Computed values

Within HSE06, In3Al2P3Sb2 (Imm2) (+1% uniaxial deformation along [100], cell otherwise fixed) is found to have a calculated minimum vertical band gap of 1.068 eV.
Ba4Mg4AsP3O2 (Amm2) (-4.5% (010) biaxial strain, out-of-plane dimension fixed) was studied in HSE06, where its calculated minimum vertical band gap equals 0.620 eV and its average in-plane normal stress (+ tensile, − compressive) equals -7.534 GPa.
Sc2S2Te (Immm) (-1.5% biaxial strain in the (001) plane) was studied in HSE06, where its calculated minimum vertical band gap equals 2.152 eV, its hole effective mass (harmonic mean over directions) equals 0.278 m₀, its strain energy equals 5.125 meV atom⁻¹ and its average in-plane normal stress (+ tensile, − compressive) equals -2.156 GPa.
dilithium metasilicate (Cmc21) (ε_[010] = +2.4%, uniaxial) was studied in AM05, where its calculated minimum vertical band gap equals 5.414 eV.
Li2AgF3 (P-3m1) (at 6 gigapascals) was studied in HSE06, where its calculated minimum vertical band gap equals 4.429 eV, its hole effective mass (harmonic mean over directions) equals 2.480 m₀ and its median photon energy hν for optical transitions equals 13.83 eV.
Within r²SCAN, Cs6TeSO8F2 (F-43m) (+3% (111) biaxial strain, out-of-plane dimension fixed) is found to have a calculated minimum vertical band gap of 2.798 eV.
Within PBE0, NbSI2 (C2) (at the lattice parameters of NbSBr2) is found to have a calculated minimum vertical band gap of 2.411 eV.
K2NaTa3O9 (P-3m1) (-2.4% (0001) biaxial strain, out-of-plane dimension fixed) was studied in r²SCAN, where its calculated minimum vertical band gap equals 2.985 eV.
K2PdH3Cl (Amm2) was studied in HSE06, where its calculated minimum vertical band gap equals 3.602 eV and its median photon energy hν for optical transitions equals 8.773 eV.
Al7AsSb6 (I-4m2) was studied in HISS+SOC, where its calculated minimum vertical band gap equals 1.591 eV.
Within r²SCAN, ordered Sn0.5Si0.375Ge0.125 (P3m1) (under biaxial strain of +1.5% in the (0001) plane) is found to have a calculated minimum vertical band gap of 0.162 eV.
Within r2SCAN+rVV10, YScGaN3 (Imm2) is found to have a calculated minimum vertical band gap of 2.017 eV.
Ba4N2BrI (R-3m) (on the lattice of Sr4N2BrI) was studied in PBEsol, where its calculated minimum vertical band gap equals 0.319 eV.
Si4H8N2S2 (C2/c) was studied in r2SCAN+rVV10+SOC, where its calculated minimum vertical band gap equals 3.829 eV.
Within B3LYP, Cs2MgSi (Cmcm) is found to have a calculated minimum vertical band gap of 1.132 eV.
Within r²SCAN, Y2Zr2O7 (Fd-3m) (+1.2% uniaxial strain along [001]) is found to have a calculated minimum vertical band gap of 3.374 eV.
Within HISS, C12H8AuN5O3 (C2) is found to have a calculated minimum vertical band gap of 2.815 eV and a hole effective mass (harmonic mean over directions) of 1.463 m₀.
Within PBEsol, Al5GaNP3As2 (Pm) (remark: doubtful: the gap is so narrow that the bands may be crossed or inverted) is found to have a calculated minimum vertical band gap of 0.065 eV.
Within r2SCAN+D3(BJ), Bi6S2Te7 (C2/m) is found to have a calculated minimum vertical band gap of 0.603 eV.
Within HSE12+SOC, CsZn2I5 (C2) is found to have a calculated minimum vertical band gap of 4.170 eV, a hole effective mass (harmonic mean over directions) of 0.888 m₀, a shear modulus (VRH average) of 3.14 GPa, an aggregate Young's modulus Y (VRH) of 8.00 GPa, a νH of 0.274 and a longitudinal wave velocity of the polycrystalline aggregate of 1.555 km/s.
C4N4O4Ge (P21/c) was studied in HSE06+D3(BJ), where its calculated minimum vertical band gap equals 6.767 eV.
high quartz (silicon(IV) oxide) (ε_[0001] = -2.4%, uniaxial) was studied in GW (G0W0 from PBE), where its calculated minimum vertical band gap equals 9.062 eV. As measured, unstrained SiO2 (P42/mnm) has an optical gap of 8.75 eV (single crystal, 290 K, optical absorption threshold).
Sr2AgO2I (R-3m) was studied in SCAN, where its calculated minimum vertical band gap equals 3.285 eV.
Within WC, Rb2I3BrF2 (I4mm) (on the lattice of Cs2I3BrF2) is found to have a calculated minimum vertical band gap of 1.291 eV.